First-principles data

With GGA-PBEsol, we obtain for ordered Sc0.6Al0.4N (space group R-3m) ((0001)-plane biaxial strain: +2.4%, cell clamped out of plane) an energy difference ΔE with respect to the unstrained lattice of 19.52 meV atom⁻¹ and a direction-averaged in-plane stress σ_ip (positive for tension) of 12.66 GPa.

With GGA-PBEsol, we obtain for Mo2Ni3Ag3 (space group Pm) an atomic volume of 14 Å3/atom.

With GGA-PBE, we obtain for Rb2SnO2 (space group P2_12_12_1) ((001)-plane biaxial strain: -1%) a theoretical E_g (direct) of 2.274 eV.

With GGA-PBEsol, we obtain for Cs2CrCl4 (space group I4/mmm) a N(E_F) of 0.122 states/eV per atom, a spin polarisation in the vicinity of the Fermi level of 100 % and a max. atomic spin moment m_s of 3.627 μB.

Calculations on HoMnGe (space group Pnma) with GGA-PBE yield an a of 7.001 Å, a unit-cell parameter b of 4.129 Å and a c of 7.920 Å. Measurements on HoMnGe (Pnma) find a = 7.006, b = 4.091, c = 8.104 Å (diffraction, on the paper's own axes).

Calculations on GaBN2 (space group P3m1) with SCAN yield an atomic volume of 9 Å3/atom.

With GGA-PBE, we obtain for Ba2InSbO6 (space group R-3) an atomic volume of 15 Å3/atom.

With GGA-PBEsol, we obtain for MgCaO2 (space group R-3m) ((11-20)-plane biaxial strain: +2%) an effective mass of electrons of 0.36 m_0.

Calculations on Si2GeSn (space group R3m) (+0.8% uniaxial strain along [1-100]) with GFN1-xTB (tight binding) yield an energy difference ΔE with respect to the unstrained lattice of 0.386 meV atom⁻¹ and a uniaxial stress σ (positive in tension) of 0.618 GPa.

Calculations on CdZn2STe2 (space group Cm) with Stillinger-Weber (force field) yield a min. optical phonon freq. at Γ (imag. as negative) of 72.66 1/cm.

Calculations on K3AgCr2O8 (space group P-3m1) with GGA-PBE (remark: doubtful) yield a direction-averaged hole mass m_h (harmonic mean) of 5.084 m_0.

With revPBE+D3, we obtain for AlN an atomic volume of 11 Å3/atom. Experimentally, AlN (P63mc) has a volume of 10.43 Å³/atom (diffraction).